{"compound": "1T-NbTe2", "method": "LDA", "density of states within about 0.2 eV of the Fermi level [states/eV per atom]": 0.686, "mean Fermi velocity [10⁵ m/s]": 4.262}
{"compound": "Zn2BeSTe2", "space_group": "P6_3mc", "method": "r2SCAN0", "computed band gap [eV]": 2.5}
{"compound": "BiNa2Cs", "space_group": "R-3m", "method": "PET-MAD-S 1.6 (machine-learned potential)", "bulk modulus [GPa]": 11}
{"compound": "RhPtSi", "space_group": "F-43m", "method": "r2SCAN", "computed band gap [eV]": 0.0}
{"compound": "Rb3TaSe2Po2", "space_group": "Fmm2", "method": "HISS", "computed smallest direct gap [eV]": 2.350}
{"compound": "Cs6OSe2", "space_group": "P-3m1", "system": "lattice fixed to that of Cs6OPo2", "method": "DD-PBE0", "computed smallest direct gap [eV]": 3.098}
{"compound": "Be5Se2Te3", "space_group": "I-4m2", "method": "MS2", "formation energy [eV/atom]": -0.6}
{"compound": "ZrAgGa", "space_group": "P63/mmc", "method": "LDA", "density of states within about 0.4 eV of the Fermi level [states/eV per atom]": 0.709}
{"compound": "Na5NCl2", "space_group": "R-3m", "method": "vdW-DF3-opt2", "computed band gap [eV]": 0.0}
{"compound": "MgAg2SnSe3Te", "space_group": "Cm", "method": "WC", "computed band gap [eV]": 0.0}
{"compound": "RhCu5", "space_group": "R32", "method": "r2SCAN", "lattice constant a [Å]": 4.437, "lattice constant c [Å]": 12.63, "density [g/cm³]": 9.732, "mean distance to the nearest neighbour [Å]": 2.553}
{"compound": "Mo3IrPt2", "space_group": "P4/mmm", "method": "PET-OMat-S (machine-learned potential)", "formation energy [eV/atom]": -0.3}
{"compound": "AlNaP2Se4S2", "space_group": "P1", "method": "r2SCAN+D3(BJ)", "formation energy [eV/atom]": -0.7}
{"compound": "SiF3", "space_group": "Fm-3m", "method": "r2SCAN", "lowest optical phonon at the zone centre (negative if imaginary) [cm⁻¹]": -96.58, "mean electronic relative permittivity": 2.304, "long-wavelength refractive index (mean over directions)": 1.518, "birefringence (extraordinary less ordinary index)": 0.000}
{"compound": "NaFeI4", "space_group": "I-4", "method": "TASK", "remark": "not the ground state", "net magnetic moment [μB/atom]": 0.8}
{"compound": "AuRuLa4", "space_group": "Cmmm", "method": "PBEsol", "computed band gap [eV]": 0.0}
{"compound": "CuAgSn", "space_group": "P4/nmm", "method": "r2SCAN+rVV10", "formation energy [eV/atom]": 0.2}
{"compound": "ordered IrSi0.5Ge1.5", "space_group": "Pm", "method": "PET-OMat-S (machine-learned potential)", "formation energy [eV/atom]": -0.3}
{"compound": "trigonal Se", "space_group": "P3_121", "system": "+1.5% uniaxial strain parallel to [1-100]", "method": "LDA", "computed smallest direct gap [eV]": 1.462, "expt.": "unstrained Se (P3221): smallest direct gap 1.95 eV (at an unstated temperature)"}
{"compound": "Cu2Pt5Pd", "space_group": "I4/mmm", "method": "PET-OMat-S (machine-learned potential)", "lowest optical phonon at the zone centre (negative if imaginary) [cm⁻¹]": 61.75}
{"compound": "ZnBaO2", "space_group": "Cmcm", "system": "at 5 GPa", "method": "r2SCAN", "computed band gap [eV]": 3.0}
{"compound": "MgGeN2", "space_group": "R-3m", "method": "r2SCANh", "computed smallest direct gap [eV]": 4.232, "expt.": "MgGeN2 (Pna21): band gap 4.28 eV (film, optical transmittance)"}
{"compound": "O3-MoLiO2", "system": "at 6 GPa", "method": "HSE12s", "computed band gap [eV]": 0.0}
{"compound": "ordered MgSi0.25Ge0.75N2", "space_group": "P1", "method": "HSEsol", "computed band gap [eV]": 4.5}